Calculated properties

| compound | symmetry | theory | net magnetic moment μ [μ_B/atom] | measured |
|---|---|---|---|---|
| Cs2BaTe2O8 | #8 | DFT (r2SCAN) | 0.00 | - |
| ordered NiHf0.5Zr0.5S3 | #164 | r2SCAN+rVV10 | 0.00 | - |
| CuInGe2P4 | #121 | r2SCAN+rVV10 | 0.00 | - |
| CuAlBPN4 | #82 | DFT (r2SCAN) | 0.00 | - |
| AlTi2N3 | #71 | DFT (r2SCAN) | 0.00 | - |
| ScNb3O6 | #189 | DFT (r2SCAN) | 0.00 | - |
| cuprous ferrite | #2 | r2SCAN+U | 0.00 | CuFeO2 (delafossite, rhombohedral, R-3m): saturation moment per atom 1.25 μB (powder, in a saturating field, 8 K, pulsed-field magnetization) |
| Ti4Fe2Ru7Al | #166 | DFT (r2SCAN) | 0.00 | - |